Computed values

DFT-r2SCAN run on triclinic CsK₆Lu₇Hf₅O₂₄ in P1 finished: bulk modulus = 70 GPa
HSE06, as a correction to r2SCAN+rVV10 run on trigonal beryllium chromate in P3₁21, (10-11) surface (remark: about 0.9 eV more on a face of like energy) finished: ionisation energy by HSE06 = 9.10 eV, electron affinity by HSE06 at the most stable face = 5.14 eV
DFT-r2SCAN run on hexagonal CsTh₂Te₃ in P6₃/mmc finished: bulk modulus = 40 GPa
DFT-r2SCAN run on Ba2YIn2O3 in P4/nmm finished: shear modulus = 34 GPa, Young's modulus = 84 GPa
r2SCAN+rVV10 run on orthorhombic arsenic tritelluride in Pnma finished: volume = 30 Å³ per atom [measured: As2Te3 (C2/m): volume = 28.25 Å³/atom (diffraction)]
DFT-r2SCAN run on orthorhombic AuAl in Pnma, (111) surface finished: surface energy = 1.1 J/m²
r2SCAN+rVV10 run on monoclinic TeSe₄ in Cc finished: volume = 32 Å³ per atom
r2SCAN+rVV10 run on cubic LiMoIn₂₆P₂₆ in F-43m finished: energy of formation = -0.2 eV per atom
DFT-r2SCAN run on rhombohedral Li₂Mg₆NiCu₆Sn₇ in R3 finished: energy of formation = -0.2 eV per atom
DFT-r2SCAN run on tetragonal ordered HfCoSb₀.₅As₀.₅ in I-42d finished: bulk modulus = 160 GPa
DFT-r2SCAN run on Li2CaMgAl2N4 in P-1 finished: shear modulus = 89 GPa, Young's modulus = 211 GPa
r2SCAN+rVV10 run on tetragonal Ba₄AsTe₂Br in I4/mmm, neutral As vacancy (VAs), As-rich finished: defect formation energy = 3.4 eV
r2SCAN+U run on manganotapiolite (manganese tantalate) finished: shear modulus = 89 GPa, Young's modulus = 231 GPa
r2SCAN+rVV10 run on orthorhombic MgBeF₄ in Cmcm, (110) surface finished: surface energy = 0.7 J/m²
DFT-r2SCAN run on orthorhombic TaMoS₄ in Pmma finished: bulk modulus = 41 GPa
DFT-r2SCAN run on hexagonal CeCuSb in P6₃/mmc finished: energy of formation = -0.9 eV per atom
DFT-r2SCAN run on SiO2 in C2/m finished: shear modulus = 21 GPa, Young's modulus = 52 GPa [measured: SiO2 (amorphous): shear modulus = 30 GPa (288 K, fibre); SiO2 (amorphous, fused silica): Young's modulus = 72 GPa (fibre)]
r2SCAN+rVV10 run on tetragonal Cs₂NaGdH₄F₂ in I4/mmm finished: density = 4.27 g/cm³, energy above competing phases = 72 meV/atom, cohesive energy = 3.26 eV/atom
DFT-HSE06 run on cubic MgSc₂O₄ in Fd-3m finished: net moment = 0.0 μB per atom
DFT-r2SCAN run on monoclinic Zr₁₁SnN₁₆ in Pm finished: energy of formation = -1.6 eV per atom
DFT-PBEsol run on Rb5Al4Si4 in Cmmm finished: density = 2.09 g/cm³, energy above competing phases = 23 meV/atom, states at Fermi level = 0.32 per eV per atom
DFT-HSE06 run on rhombohedral SrMn₁₅S₁₆ in R-3m finished: net moment = 0.2 μB per atom
DFT-HSE06 run on orthorhombic TaPtAl in Imma finished: calculated band gap = 0.0 eV
DFT-HSE06 run on tetragonal AgZn₂InSe₄ in I-42m finished: calculated band gap = 1.5 eV